Calculations on scheelite NbYO₄ (+1.5% strain applied along the [001] axis) with DFT-PBEsol (remark: without LO-TO splitting) yield a highest Γ-point phonon frequency of 787 1/cm. Experiment gives unstrained NbYO4 (M fergusonite (monoclinic), C2/c) a highest zone-centre phonon of 832 cm⁻¹ (Raman-active modes only, Raman spectroscopy). Calculations on Sn₂Fe₃Nb₂ [R3m, #160] with DFT-HSE06 yield a calculated E_g (direct) of 1.425 eV and a hole eff. mass (directional harmonic avg.) of 1.495 m_e. With DFT-PBEsol, we obtain for ZrSc₂CdO [P4/mmm, #123] a bulk modulus B of 120 GPa. With DFT (LDA), we obtain for Al₃PAsSb [Imm2, #44] an atomic volume of 23.4 Å³ per atom. Calculations on c-BAs (applied [110]–[001] shear of +3.6%) with M05-2X yield a calculated bandgap of 3.74 eV. In experiments on unstrained BAs (zincblende, F-43m), the band gap is 1.82 eV. Calculations on Ag₄CuCd [C2/m, #12] with DFT-HSE06 yield a bulk modulus B of 89 GPa. With SevenNet-l3i5 (machine-learned potential), we obtain for HfLi₄S₄ [I4̄2m, #121] a Voigt–Reuss–Hill shear modulus of 12.99 GPa, a Hill-averaged Young's modulus of 33.11 GPa, an elastic modulus C11 of 56.62 GPa, an elastic modulus C12 of 15.37 GPa, an elastic modulus C13 of 15.79 GPa and an elastic modulus C33 of 26.84 GPa. With rev-vdW-DF2, we obtain for 3R-WSe2 [R3m] a calculated E_g (direct) of 1.615 eV. Experiment gives WSe2 (P63/mmc) a smallest direct gap of 1.62 eV (spectroscopic ellipsometry). With DFT-PBEsol, we obtain for Ca₅AsP₇ [Cm, #8] an atomic volume of 22.1 Å³ per atom. With PET-OMat-S (machine-learned potential), we obtain for Tl₂Ca₂SrAs₄ [C2/m, #12] a bulk modulus B of 32 GPa. Calculations on Fe₂YSi₂ [Fmmm, #69] with DFT-r2SCAN yield an atomic volume of 14.7 Å³ per atom. Calculations on Sn₂YCa [P4/mmm, #123] with DFT-PBEsol yield an atomic volume of 26.2 Å³ per atom. With SCAN, we obtain for Al5PSb4 [I-4] a calculated E_g (direct) of 1.798 eV. With MVS, we obtain for FeCaSrBaO₅ [Imm2, #44] (pressurized to 8 GPa) (remark: doubtful) a largest local magnetic moment (spin contribution) of 3.408 μ_B. With AM05, we obtain for ZrGeO₄ [Cmmm, #65] a hole eff. mass (directional harmonic avg.) of 1.733 m_e. With DFT-HSE06, we obtain for Cs₂SeI₄ [I4/mmm, #139] an electron band mass of 0.61 m_e. Calculations on NiIrZrSi₂ [I4̄m2, #119] with MS-PBEl yield an E_f of -0.84 eV/atom. With r2SCAN+rVV10, we obtain for AlNi₂Fe₂ [R3̄m, #166] a magnetic moment per atom of 1.31 μB per atom. With DFT-PBEsol, we obtain for NbSbP2O10 [P4mm] (+1.6% biaxial strain in the (001) plane) (remark: doubtful) a mean clamped-ion dielectric constant of 4.182 and a mean long-wavelength refractive index of 2.045. Calculations on rhombohedral AlBiO₃ with r2SCAN+D3(BJ) yield a static ε_r of 51.2. In the lab, AlBiO3 (R3c) shows a static permittivity of 94.2 (rhombohedral, ceramic, 298 K). With DFT-HSE06, we obtain for Ag₂Nb [P6/mmm, #191] (pressurized to 12 GPa) a calculated bandgap of 0.00 eV. Calculations on ThSe2Cl2 [C2/m] (+3% biaxial strain in the (001) plane) with rVV10 yield a total energy per atom referenced to zero strain of 10.20 meV/atom and an average in-plane stress (tensile positive) of 1.797 GPa. With DFT-HSE06, we obtain for Sn₂Eu [P3̄m1, #164] (remark: doubtful: it relaxed to a cell whose proportions differ from the given one's by over 8%) a near-Fermi-level density of states (DOS, window half-width ≈ 0.4 eV) of 0.101 states/eV per atom, a spin polarization ratio near the Fermi energy of 29.43 %, a largest normal-mode wavenumber at the simulation cell's Brillouin-zone center of 164.3 1/cm and a largest local magnetic moment (spin contribution) of 7.002 μ_B. Calculations on Nb2MoAl [P42/mmc] with SCAN+rVV10 yield a near-Fermi-level density of states (DOS, window half-width ≈ 0.2 eV) of 1.068 states/eV per atom.